Formula, Space group, Theory, Result, experiment
Hf11Ti35VSi, Pm, DFT (PBEsol), D_calc 7.28 g/cm³; energy above the convex hull of competing phases 61 meV per atom; DOS(EF) 1.03 per eV per atom, -
2H-molybdenum ditelluride, -, r²SCAN+rVV10, energy of exfoliation 22.5 meV/Å², -
tetragonal PtSr₄BO₃N, P4/nmm, r²SCAN+rVV10, bulk elastic modulus 109 GPa, -
hexagonal copper(I) thiocyanate (CuSCN), P6₃mc, HSE06 hybrid DFT, theoretical Eg (direct) 3.64 eV, "CuSCN (rhombohedral beta-CuSCN, R3m): smallest direct gap = 3.84 eV (film, UV-vis absorption)"